Computed values

SiGe in P3m1, at 4.5 GPa / LDA / calculated band gap: 0.37 eV; vs expt.: Si0.5Ge0.5 (alloy, amorphous): optical gap = 1.43 eV (film, hydrogenated a-Si,Ge:H, about 50 at.% Ge, magnetron sputtered, Tauc plot)
AuCd-type PtNb / r2SCAN / mass density: 14.74 g cm⁻³ / mean NN distance: 2.789 Å / unit-cell edge length a: 4.624 Å / b-axis lattice constant: 2.789 Å / c-axis length: 5.032 Å / average distance from the Nb site to its 12 nearest neighbors: 2.845 Å
cubic LiBC₄N₄ (lithium tetracyanoborate) in P-43m / PBEsol / softest optical mode frequency at q = 0 (negative if unstable): 72.52 cm^-1 / mean electronic dielectric constant ε∞: 2.187 / directionally averaged long-wavelength refractive index: 1.479 / refractive index difference ne − no: 0.000
orthorhombic Cd₃MgSeTe₃ in Pmm2 / SCAN / electron effective mass m*: 0.11 m_0
tetragonal K₂RbNaOI₂ in I4mm / N12 (remark: without LO-TO splitting) / highest Γ-point phonon frequency: 346 cm^-1
tetragonal CuLi₂KO₂ in I4/mmm / PBEsol / softest optical mode frequency at q = 0 (negative if unstable): -55.04 cm^-1
antiperovskite Mg₃NSb / r2SCAN / average volume per atom: 16.4 A^3/atom
orthorhombic Ag₂AuNi₅ in Fmm2 / PBEsol / formation energy referenced to the Pmm2 phases of Au₃Ag and Ni₃Ag: 12.70 meV atom⁻¹ / Poisson's ratio (Hill): 0.371 / polycrystalline longitudinal elastic wave velocity vl: 4.670 km/s / speed of sound (shear waves, polycrystal): 2.118 km/s / elastic Debye temperature θD: 303.9 K
KSrPdAg in Amm2 / PBEsol / average volume per atom: 29.1 A^3/atom
tetragonal ZnCuPb₂O₄ in P4/mmm / SevenNet-l3i5 (machine-learned potential) (remark: without LO-TO splitting) / highest Γ-point phonon frequency: 717 cm^-1
Sn2Si3 in R3m / r2SCAN / softest optical mode frequency at q = 0 (negative if unstable): 44.05 cm^-1 / directionally averaged lattice thermal conductivity κL at room temperature: 41.67 W/m-K / phonon thermal conductivity perpendicular to the c-axis at room temperature: 47.39 W/m-K / lattice thermal conductivity in the c direction at room temperature: 30.24 W/m-K / κl,avg (300 K, no isotope scattering): 48.20 W/m-K
L12 Ni₃Mn in Pm-3m, uniaxial strain ε = -1% along [110] / PET-OMat-S (machine-learned potential) / average volume per atom: 11.2 A^3/atom; vs expt.: unstrained Ni3Mn (Pm-3m): volume = 11.60 Å³/atom (diffraction)
tetragonal HfCs₂Br₅I in I4mm, uniaxial strain ε = -2% along [110] / AM05 / calculated Eg^dir: 2.705 eV
Ca2SeTe in P4/mmm / PBEsol on HSE06 bands with spin–orbit coupling / isotropically averaged electron mobility μe at room temperature: 63.05 cm² V⁻¹ s⁻¹ / basal-plane electron mobility at room temperature: 74.30 cm² V⁻¹ s⁻¹ / electron mobility parallel to c at room temperature: 40.56 cm² V⁻¹ s⁻¹ / hole mobility at room temperature averaged over x, y and z: 50.57 cm² V⁻¹ s⁻¹ / basal-plane hole mobility at room temperature: 57.69 cm² V⁻¹ s⁻¹ / μh along c at room temperature: 36.33 cm² V⁻¹ s⁻¹
monoclinic AuAg₂Pd₆Lu₃ in C2/m / HSE06 / E_form: -0.91 eV per atom
rhombohedral CaNaTeI in R3m / PET-OMAD-S (machine-learned potential) / isotropic shear modulus μ (Hill approximation): 10.06 GPa / isotropic Young's modulus in the Voigt–Reuss–Hill (VRH) scheme: 25.61 GPa / second-order elastic constant C11: 38.75 GPa / second-order elastic constant C12: 10.73 GPa / second-order elastic constant C13: 12.95 GPa / second-order elastic constant C33: 22.98 GPa
B3 beryllium telluride, uniaxial strain ε = -1.5% along [110] / r2SCAN / elastic strain energy: 1.782 meV atom⁻¹ / stress along the uniaxial loading direction (positive for tension): -1.681 GPa
La6LuScO2 in Fm-3m / r2SCAN / softest optical mode frequency at q = 0 (negative if unstable): 42.96 cm^-1
tetragonal WSc in P4/nmm / r2SCAN / average volume per atom: 19.8 A^3/atom
tetragonal Al₂GaScN₄ in P-42m / r2SCAN / calculated Eg^dir: 3.897 eV
trigonal ordered Ga₀.₅Al₀.₅Sb in P3m1, uniaxial strain ε = -1% along [0001] / PET-OMAD-S+D3(BJ) (machine-learned potential) / average volume per atom: 27.7 A^3/atom
cubic Sc₃LaS₄ in Pm-3m, under biaxial strain of +0.75% in the (001) plane / r2SCAN / softest optical mode frequency at q = 0 (negative if unstable): 93.28 cm^-1
tetragonal Ru₂ScP₂ in I4/mmm / PBEsol / bulk elastic modulus: 203 GPa
tetragonal AlRhPt₂ in P4/mmm / PBEsol (remark: without LO-TO splitting) / highest Γ-point phonon frequency: 244 cm^-1